Computed values

As measured, Ca (Fm-3m) has a longitudinal speed of sound of 4180 m/s (fcc (A1), 348 K), a transverse speed of sound of 2210 m/s (α (Cu type, fcc)) and a Debye temperature of 230 K (fcc, 298 K, calorimetric).
Task: estimate the BEEF-vdW result for α-Ca.
Answer: longitudinal elastic wave velocity 4.23 km/s, transverse elastic wave velocity 2.33 km/s and characteristic Debye temperature Θ 213 K

When Mg3Cd (P63/mmc) is measured, the Debye temperature is 290 K (calorimetric, low-temperature limit).
Task: estimate the AM05 result for Mg3Cd in P63/mmc.
Answer: longitudinal elastic wave velocity 4.51 km/s, transverse elastic wave velocity 2.50 km/s and characteristic Debye temperature Θ 299 K

Measurements on NaI (Fm-3m) find a longitudinal speed of sound of 2.731 km/s (NaCl structure, polycrystal, derived from elastic constants and density, VRH average), a transverse speed of sound of 1.518 km/s (NaCl structure, polycrystal, derived from elastic constants and density, VRH average) and a Debye temperature of 165 K (calorimetric).
Q: What does optB88-vdW give for NaI in Fm-3m?
A: The longitudinal elastic wave velocity is 2.89 km/s, the transverse elastic wave velocity is 1.65 km/s and the characteristic Debye temperature Θ is 167 K.

Measurements on RuIn3 (P42/mnm) find a Debye temperature of 258 K (single crystal, calorimetric, specific heat).
Q: What does rVV10 give for RuIn3 in P42/mnm?
A: The longitudinal elastic wave velocity is 4.20 km/s, the transverse elastic wave velocity is 2.38 km/s and the characteristic Debye temperature Θ is 273 K.

Measurements on V2CAs (P63/mmc) find a Debye temperature of 444 K (211 MAX phase, calorimetric).
Q: What does vdW-DF3-opt2 give for V$_2$CAs MAX phase?
A: The longitudinal elastic wave velocity is 7.45 km/s, the transverse elastic wave velocity is 4.26 km/s and the characteristic Debye temperature Θ is 615 K.

Measurements on Cr2CdSe4 (Fd-3m) find a Debye temperature of 237 K (polycrystal, calorimetric, low-temperature heat capacity).
Task: estimate the PBE+D3 result for spinel Cr$_2$CdSe$_4$ in Fd$\bar{3}$m (remark: D3 may have made this false).
Answer: longitudinal elastic wave velocity 4.30 km/s, transverse elastic wave velocity 2.04 km/s and characteristic Debye temperature Θ 242 K

Measurements on LaTe3 (Cmcm) find a Debye temperature of 180 K (from the low-temperature heat capacity, on a single crystal).
Task: estimate the PBE+D3 result for LaTe$_3$ in Cmcm.
Answer: longitudinal elastic wave velocity 3.36 km/s, transverse elastic wave velocity 1.91 km/s and characteristic Debye temperature Θ 193 K

As measured, MoSrO4 (I41/a) has a longitudinal speed of sound of 5.079 km/s (Hill average from single-crystal elastic constants, ultrasonic pulse), a transverse speed of sound of 2.83 km/s (298 K, Hill average from single-crystal elastic constants, ultrasonic pulse) and a Debye temperature of 252 K (scheelite, from elastic constants).
Q: What does r2SCAN give for scheelite-type MoSrO$_4$ in I4$_1$/a?
A: The longitudinal elastic wave velocity is 5.08 km/s, the transverse elastic wave velocity is 2.76 km/s and the characteristic Debye temperature Θ is 373 K.

When Cr (Im-3m) is measured, the longitudinal speed of sound is 6622 m/s, or 6.622 km/s (bcc, polycrystal), the transverse speed of sound is 4.03 km/s (isotropic) and the Debye temperature is 630 K (bcc).
Q: What does r2SCAN+rVV10 give for bcc Cr?
A: The longitudinal elastic wave velocity is 6.45 km/s, the transverse elastic wave velocity is 4.33 km/s and the characteristic Debye temperature Θ is 600 K.

Experimentally, CsI (Pm-3m) has a longitudinal speed of sound of 2.212 km/s (CsCl structure, polycrystal, derived from elastic constants and density, VRH average), a transverse speed of sound of 1.276 km/s (CsCl type, 286 K, Hill average from single-crystal constants, ultrasonic pulse) and a Debye temperature of 126 K (CsCl structure, 298 K, from elastic constants, from room-temperature elastic constants).
Q: What does PBEsol give for CsCl-type CsI in Pm-3m?
A: The longitudinal elastic wave velocity is 2.23 km/s, the transverse elastic wave velocity is 1.30 km/s and the characteristic Debye temperature Θ is 119 K.

Task: estimate the PBE+D3 result for AlNaGe in P4/nmm.
Answer: longitudinal elastic wave velocity 4.75 km/s, transverse elastic wave velocity 2.70 km/s and characteristic Debye temperature Θ 325 K

In experiments on CdS (hexagonal, P63mc), the Debye temperature is 215 K. In experiments on CdS (wurtzite, P63mc), the longitudinal speed of sound is 4.24 km/s and the transverse speed of sound is 1.84 km/s.
Task: estimate the RPBE result for zinc-blende CdS in F-43m.
Answer: longitudinal elastic wave velocity 3.98 km/s, transverse elastic wave velocity 1.99 km/s and characteristic Debye temperature Θ 218 K